With r2SCAN, we obtain for intermetallic ScRhIn5 (P4/mmm, tetragonal) an average volume per atom of 21.8 Å3/atom.
Calculations on K4CeBi3S8 (potassium cerium bismuth sulfide) (R-3m, rhombohedral) with r2SCAN+rVV10 yield an average volume per atom of 27.1 Å3/atom.
Calculations on intermetallic La2CuAl3 (P63/mmc, hexagonal) with r2SCAN yield an average volume per atom of 21.3 Å3/atom.
With r2SCAN+rVV10, we obtain for C8H6N2O3 (P21/c, monoclinic) an average volume per atom of 9.1 Å3/atom.
Calculations on intermetallic Hf2PtZn (Amm2, orthorhombic) with r2SCAN yield an average volume per atom of 18.4 Å3/atom.
Calculations on intermetallic Mg2ZrRh3 (P-3m1, trigonal) with r2SCAN yield an average volume per atom of 15.7 Å3/atom.
With r2SCAN+rVV10, we obtain for C8H18N4O4 (P21/c, monoclinic) an average volume per atom of 7.8 Å3/atom.
With r2SCAN, we obtain for intermetallic YNi2In (P63/mmc, hexagonal) an average volume per atom of 17.6 Å3/atom.
With r2SCAN, we obtain for CaMg2Rh3O8 (R3m) an average volume per atom of 11.7 Å3/atom.
Calculations on CaAl3Si (calcium aluminum silicide) (I4mm, tetragonal) with r2SCAN yield an average volume per atom of 20.0 Å3/atom.
Calculations on intermetallic La2Au15Sn2 (R-3m, rhombohedral) with r2SCAN yield an average volume per atom of 20.4 Å3/atom.
Calculations on MgV2O4 (magnesium vanadium oxide) (P-1, triclinic) with r2SCAN+U yield an average volume per atom of 10.5 Å3/atom. Experimentally, MgV2O4 (Fd-3m) has a volume of 10.66 Å³/atom (diffraction).
With r2SCAN, we obtain for intermetallic NbPt9In2 (P4/mmm, tetragonal) an average volume per atom of 16.0 Å3/atom.
With r2SCAN+rVV10, we obtain for C24H20I8N2 (P-1, triclinic) an average volume per atom of 14.3 Å3/atom.
With r2SCAN, we obtain for intermetallic BaCa2Ag (Immm, orthorhombic) an average volume per atom of 38.6 Å3/atom.
Calculations on intermetallic Y3Ni2RhIn3 (P-62m, hexagonal) with r2SCAN yield an average volume per atom of 20.5 Å3/atom.